* NbVO5 (P21/m), no spin: r2SCAN+rVV10 mass density 4.10 g/cm³, cohesive energy 6.39 eV/atom
* Ba2ThZrO6 (P21/c): r2SCAN (remark: without LO-TO splitting) ω_max(Γ) 743 cm^-1
* Cd4TeS3 (R3m, no. 160): the study of doping limits (r2SCAN+rVV10, against HSE06's band edges) CBM energy minus n-type Fermi-level pinning energy -0.53 eV, VBM-referenced Fermi energy at the hole-doping limit -0.72 eV
* AcW4Mo2N9 (Amm2): r2SCAN volume per atom 12 Å^3/atom
* Rb6Bi7Te14 (P-3m1, no. 164): r2SCAN+rVV10 mass density 6.13 g/cm³, decomposition energy (negative if stable) 28 meV per atom, cohesive energy 2.79 eV/atom, density of states at the Fermi level 0.25 per eV per atom
* InAlSe3 (P61, no. 169): HSE06 computed Eg^dir 2.72 eV
* gamma′-V2O5 (Pnma): r2SCAN+U volume per atom 14 Å^3/atom [measured: V2O5 (Pmmn): volume = 12.91 Å³/atom (diffraction)]
* Ag2MgGeO4 (P2/m, no. 10): r2SCAN magnetic moment per atom 0.0 μB per atom
* CsKAgTeBr (Cmc21): r2SCAN+rVV10 decomposition energy (negative if stable) 36 meV per atom
* La4Si2TeS (R-3m), (01-18) surface: r2SCAN (remark: on (01−18), N next to La, H to La and Si) dissociative adsorption barrier of gas-phase NH3 (r2SCAN) 0.04 eV, dissociation barrier of adsorbed NH3 (r2SCAN) 0.90 eV, r²SCAN transition state energy for dissociative chemisorption of NH3 0.04 eV, dissociative chemisorption energy of NH3 with fragments on neighbouring sites at the r²SCAN level -1.06 eV
* Li2Ni23O24 (P2/m, no. 10), gap: HSE06, wavelength: 589, thickness: 500: an independent-particle absorption spectrum (r2SCAN+U, shifted to HSE06's gap) computed absorption onset offset E_onset − Eg 0.47 eV, refractive index at 589 nm 2.22, Δn(589 nm) 0.013
* Ba2RhGa (R3m, no. 160): r2SCAN+rVV10 (remark: the magnetic order is undecided) maximum local magnetic moment 0.03 μ_B, magnetization 0.03 T, spin polarization ratio at the Fermi energy (absolute value) 7 %
* Hg3Hf6N4 (R-3m): r2SCAN volume per atom 15 Å^3/atom
* CeY11Co35GaB24 (Amm2, no. 38): r2SCAN (remark: the magnetic order is undecided) maximum local magnetic moment 0.72 μ_B, magnetization 0.05 T, spin polarization ratio at the Fermi energy (absolute value) 7 %
* CdZnSn2O6 (P-1, no. 2): r2SCAN volume per atom 13 Å^3/atom
* Ba8Ga3 (C2/m, no. 12): r2SCAN+rVV10 bulk modulus K 15 GPa